{"compound": "Cu4 Ni1 Pt5", "space_group": "P4/mmm", "method": "PBEsol", "net magnetization [μ_B/atom]": 0.2}
{"compound": "FeRhPd", "space_group": "P4/nmm", "system": "(100) surface, 5.4 Å film", "method": "HSE06", "net magnetization [μ_B/atom]": 1.6}
{"compound": "CoPtNi4", "space_group": "Cmmm", "method": "HSE06", "remark": "doubtful: the cell isn't fully relaxed", "net magnetization [μ_B/atom]": 1.0}
{"compound": "Cu3 Ni1", "space_group": "R-3m", "system": "(11-20) face, d_slab = 3.7 Å", "method": "r2SCAN", "net magnetization [μ_B/atom]": 0.2}
{"compound": "Ge1 Mn1 Pt1", "space_group": "P-6m2", "system": "(11-20) face, d_slab = 4.2 Å", "method": "HSE06", "net magnetization [μ_B/atom]": 1.5}
{"compound": "Ca1 O3 V1", "system": "(100)-oriented film, t ≈ 8 Å, outermost O atoms replaced with S", "method": "PBEsol", "net magnetization [μ_B/atom]": 0.1}
{"compound": "MnPt5As", "space_group": "P4/mmm", "method": "PBEsol", "net magnetization [μ_B/atom]": 0.6, "expt.": "saturation moment per atom = 0.5059 μB (tetragonal MgPt5As-type, powder, 1.8 K, field-dependent magnetisation)"}
{"compound": "Co1 O6 Te2 Zn1", "space_group": "P2_1/c", "method": "N12", "net magnetization [μ_B/atom]": 0.3}
{"compound": "Cr1 Ir4 Zn4", "space_group": "Cm", "method": "PBEsol", "net magnetization [μ_B/atom]": 0.1}
{"compound": "Ba1 Ca3 Fe2 O12 Sr2", "space_group": "P-4", "method": "MS-PBEl", "remark": "doubtful", "net magnetization [μ_B/atom]": 0.4}
{"compound": "Fe1 Pd2 Pt2", "space_group": "Cm", "method": "r2SCAN", "net magnetization [μ_B/atom]": 0.9}
{"compound": "Ag2 Fe5 Ni1 Pt2", "space_group": "Pmm2", "method": "HISS", "net magnetization [μ_B/atom]": 1.8}
{"compound": "ZrNbMn2", "space_group": "P4/mmm", "method": "PBEsol+SOC", "net magnetization [μ_B/atom]": 0.1}
{"compound": "Fe2 Ir2 O7", "space_group": "Fd-3m", "method": "LDA", "remark": "not the ground state", "net magnetization [μ_B/atom]": 0.7}
{"compound": "Co4 Fe4 Ni1 Pt1", "space_group": "Amm2", "method": "r2SCAN", "net magnetization [μ_B/atom]": 1.9}
{"compound": "Al4 Co1 Cu1 Ni1 Pt1", "space_group": "I4mm", "method": "r2SCAN", "net magnetization [μ_B/atom]": 0.2}